Computed values

Mg2CdO3 [#164], at 2 GPa by r²SCAN -> cell volume per atom 10.4 Å³ per atom
UNI [#129] by rVV10 -> cell volume per atom 24.5 Å³ per atom [measured: volume 24.43 Å³/atom (diffraction)]
Pb3HgSnS5 [#160] by r2SCAN-L -> cell volume per atom 25.2 Å³ per atom
LiO [P-62m], at 3 GPa by PET-OMat-S (machine-learned potential) -> cell volume per atom 8.1 Å³ per atom [measured: LiO (P63/mmc) at ambient pressure: volume 8.37 Å³/atom (diffraction)]